formula & symmetry & system & method & remark & result & experiment \\
\hline
Os2SbP7 & P1 & - & HSE06 & - & calculated least direct gap 1.18 eV & - \\
ordered Ge0.25Si0.75 & R-3m & - & the study of doping limits (r²SCAN, against HSE06's band edges) & - & p-type doping limit above the valence-band top -1.53 eV; n-type doping limit below the conduction-band bottom -1.27 eV & - \\
Sr16Ge3As2Te7 (1-12) surface & P1 & - & r²SCAN+rVV10 & may be polar & surface energy 0.70 J/m² & - \\
K2RuH6 & Fm-3m & - & r²SCAN+rVV10 & - & bulk modulus 17 GPa & - \\
Fe7Be6Al & P4/mmm & - & r2SCAN & - & shear modulus 86 GPa; Young's modulus 217 GPa & - \\
La2Ru2Sn & C2/c & (11-1) surface & RPBE & - & adsorption energy of N by RPBE -0.76 eV & - \\
CrSnTe2 & R-3m & - & r²SCAN+rVV10 & - & volume 27.1 Å³ per atom & - \\
SrCa2AlO4F & I4/mcm & - & HSE06 & - & calculated least direct gap 6.91 eV & - \\
RbTaNb2O8 & Cmc21 & - & HSE06 & - & calculated band gap 4.29 eV & - \\
Mg13Sb9 & R-3m & - & r²SCAN+rVV10 & - & magnetic moment 0.00 μB per atom & - \\
tantalum mononitride & P63/mmc & - & r2SCAN & - & volume 10.6 Å³ per atom & volume 9.89 Å³/atom (diffraction) \\
LaCuSi & P63/mmc & - & r2SCAN & - & bulk modulus 87 GPa & - \\
V2WO6 & P42/mnm & - & r²SCAN+U & - & formation energy -2.42 eV per atom & - \\
silicon ditelluride (211) surface & I-43m & - & r2SCAN & perhaps lowered by a distortion & surface energy 0.26 J/m² & - \\
LaCuAl3 & P21/m & - & r2SCAN & - & magnetic moment 0.00 μB per atom & - \\
beta-pentalithium aluminate & - & - & G0W0 with the Bethe-Salpeter equation (from r²SCAN) & - & calculated optical gap by G0W0 and the Bethe-Salpeter equation 7.40 eV; energy of the lowest direct exciton by G0W0 and the Bethe-Salpeter equation 7.46 eV; calculated binding energy of the exciton that the optical gap counts 1.00 eV & - \\
Mg2Ti4N3 (0001) surface & R-3m & - & r2SCAN & - & work function 4.23 eV & - \\
Cu3Au-type ZrPt3 & - & - & r2SCAN & - & volume 16.3 Å³ per atom & volume 15.88 Å³/atom (diffraction) \\
TlAgF2 & Pnma & no spin & r2SCAN & - & calculated least direct gap 2.47 eV & - \\
Mg3Co2 (210) surface & P4132 & - & r2SCAN & - & surface energy 1.09 J/m² & - \\
YbCoSi & Pnma & - & r2SCAN & - & magnetic moment 0.00 μB per atom & - \\
Ta4Ni3Os3Rh2 (102) surface & Pm & no spin & r2SCAN & - & surface energy 2.96 J/m² & - \\
ThSb3N & P4/nmm & - & PBEsol & - & magnetic moment 0.00 μB per atom & - \\
IrCu & P63/mmc & - & r2SCAN & - & density 16.19 g/cm³; energy above competing phases 67 meV/atom; cohesive energy 5.43 eV/atom; states at Fermi level 0.78 per eV per atom & - \\